Computed values

Q: What does r2SCAN give for monoclinic Ru2Cu3Al5(110) (C2/m) (7.9 Å thick film)?
A: The DOS near EF (about ±0.2 eV) is 0.335 states/eV per atom.

Q: What does PBE give for P substituting for As (site 2 of 2) in NaLiFe2As2 (P4mm) (1 in 8)?
A: The energy of substitution is -0.66 eV.

Task: estimate the PBEsol result for a (11-20) surface slab of CdZnS2 (≈8-Å-thick layer with the outermost S substituted by Te, indices in the ordered crystal's lattice basis).
Answer: electron affinity (EA) 3.67 eV

Task: estimate the EAM (force field) result for orthorhombic Pt4Ag4MgPb3 (Pmm2) (remark: doubtful: it relaxed to a cell whose proportions differ from the given one's by over 8%).
Answer: Hill shear modulus 24.28 GPa, Young's modulus (Voigt–Reuss–Hill average) 66.87 GPa, maximum zone-centre vibrational frequency of the computational cell 231.6 cm^-1, Poisson's ratio (Hill) 0.377, polycrystalline longitudinal sound velocity 3.056 km/s and aggregate shear-wave velocity VS 1.358 km/s

Q: What does PBEsol give for orthorhombic CsBaI3(010) (Pnma) (7.9 Å thick film)?
A: The calculated smallest direct gap is 3.547 eV.

Experiment gives WMoSe4 (alloy, P63/mmc) a smallest direct gap of 1.56 eV (optical absorption at room temperature).
Q: What does HSE06 give for WMoSe4 (Pmmn)?
A: The calculated smallest direct gap is 1.613 eV.

Task: estimate the PBEsol result for the neutral Sb vacancy (site 1 of 2) in a sheet of GeSb2STe3 (28 atoms/cell).
Answer: out-of-plane distance between the outermost atoms 10.29 angstrom, average outward relaxation of the first-neighbor shell around the defect -0.013 angstrom and largest displacement of a host atom 0.510 angstrom

Task: estimate the LAK result for trigonal Pt2Al3 (P-3m1).
Answer: DOS near EF (about ±0.4 eV) 0.170 states/eV per atom

Task: estimate the PBE result for the (001) surface of MgHf2O5 (Cmcm) (15.5 Å film) (remark: doubtful: it includes the strain energy of another functional's geometry).
Answer: γ_surf 1.73 J/m²

Task: estimate the PBE result for monoclinic Cs2SnBrCl2I3 (Cm) (remark: doubtful).
Answer: average ε∞ 3.551 and long-wavelength refractive index n∞ averaged over polarisation directions 1.884

Task: estimate the LDA result for rhombohedral ScSbSe2Te (R3m).
Answer: average electron effective mass 0.52 m0

Task: estimate the HSE06@PBE result for tetragonal Sr4As2O(100) (I4/mmm) (9.7 Å thick film).
Answer: electron affinity (EA) 1.99 eV

Task: estimate the AM05 result for RuPtPd4Bi6 (R-3).
Answer: average volume per atom 22.2 Å^3/atom

Task: estimate the SevenNet-0 (machine-learned potential) result for rhombohedral Ga6BiPO14 (R3m).
Answer: single-crystal elastic constant C44 41.63 GPa, maximum zone-centre vibrational frequency of the computational cell 1012 cm^-1, Poisson's ratio (Hill) 0.339, polycrystalline longitudinal sound velocity 5.500 km/s, aggregate shear-wave velocity VS 2.714 km/s and Debye temperature from elastic wave velocities 395.1 K

Measurements on Bi2O2Se (I4/mmm) find a volume of 18.49 Å³/atom (diffraction).
Task: estimate the LDA result for Bi2O2Se (I4/mmm).
Answer: average volume per atom 17.8 Å^3/atom

Q: What does MACE-MPA-0 (machine-learned potential) give for the (10-10) surface of NiZnGa2 (P-3m1) (6.7 Å film)?
A: The γ_surf is 0.76 J/m².

Q: What does LDA give for an isolated sheet of trigonal Mg4H2O5 (P-3m1) (2-layer)?
A: The average electron effective mass is 0.87 m0.

Q: What does PET-OMat-S (machine-learned potential) give for orthorhombic Ge2Si(001) (Cmcm) (13.1-Å-thick slab passivated with hydrogen)?
A: The E_surf with the bulk solid and H2 molecules as reference states is 0.160 J/m².

Q: What does LDA give for a neutral Ru-on-Li antisite defect in cubic LiRuZn2 (Fm-3m) (32 atoms/cell)?
A: The DOS near EF (about ±0.4 eV) is 0.604 states/eV per atom.

Task: estimate the PBEsol result for L12 HfRh3.
Answer: DOS near EF (about ±0.2 eV) 0.893 states/eV per atom and mean Fermi velocity ⟨vF⟩ 4.281 10⁵ m/s

Experiment gives bulk Ag3Sn (Pmmn) a band gap of 0 eV (a metal, no gap).
Task: estimate the WC result for orthorhombic Ag3Sn(100) (9.6 Å thick film).
Answer: calculated electronic band gap 0.00 eV

In experiments on Fe3Sn (P63/mmc), the ordered moment is 2.27 μB (single crystal, for Fe, 2 K, SQUID saturation magnetisation per Fe).
Task: estimate the RPBE result for cubic Fe3Sn (Fm-3m).
Answer: DOS near EF (about ±0.2 eV) 0.825 states/eV per atom, mean Fermi velocity ⟨vF⟩ 3.480 10⁵ m/s, electron spin polarization in an energy window around EF -36.39 % and highest spin magnetic moment among all atomic sites 2.527 μ_B

Q: What does PBE give for the (11-20) surface of GaAlN2 (R3m) (7.8 Å film) (remark: doubtful: it includes the strain energy of another functional's geometry)?
A: The γ_surf is 2.03 J/m².

Q: What does r2SCAN give for a neutral Li interstitial defect in alpha-cristobalite-like CO2 (24 atoms/cell)?
A: The total spin magnetic moment of the cell is 0.999 μ_B and the highest spin magnetic moment among all atomic sites is 0.293 μ_B.

Task: estimate the r2SCAN result for a neutral H interstitial defect in tetragonal ZrOSe (P4/nmm) (24 atoms/cell).
Answer: calculated energy separation between the highest filled and lowest empty states 0.000 eV

In experiments on bulk SiO2 (phase not stated), the band gap is 9.0 eV (indirect).
Q: What does r²SCAN+D4 give for α-cristobalite SiO2(001) (P43212) (8.8 Å thick film)?
A: The calculated electronic band gap is 4.26 eV.

Q: What does r2SCAN give for Cl substituting for S (site 2 of 3) in WMoS3Se (P3m1) (16.7% Cl) (remark: doubtful)?
A: The total spin magnetic moment of the cell is 0.114 μ_B and the highest spin magnetic moment among all atomic sites is 0.080 μ_B.

Q: What does PBE+D4 give for orthorhombic BO2N (Pmm2) (remark: doubtful: it includes the strain energy of another functional's geometry)?
A: The ΔEf is -0.70 eV/atom.

Q: What does LDA give for a sheet of In3GaSe3S (Cm) (1 layer) (remark: doubtful)?
A: The valence band maximum below the vacuum level is 5.95 eV.

Q: What does PET-OMat-S (machine-learned potential) give for rhombohedral InAlS3 (R3c)?
A: The Hill shear modulus is 34.66 GPa, the Young's modulus (Voigt–Reuss–Hill average) is 90.79 GPa, the single-crystal elastic constant C11 is 138.1 GPa, the single-crystal elastic constant C12 is 65.75 GPa, the single-crystal elastic constant C13 is 46.20 GPa and the single-crystal elastic constant C33 is 127.0 GPa.

Q: What does PBEsol give for orthorhombic CoNiGeSi (Pmn21)?
A: The DOS near EF (about ±0.2 eV) is 0.355 states/eV per atom.

Q: What does PBE+D3(BJ) give for rhombohedral AlGaIn2O6 (R3) (remark: doubtful: it includes the strain energy of another functional's geometry)?
A: The ΔEf is -1.98 eV/atom.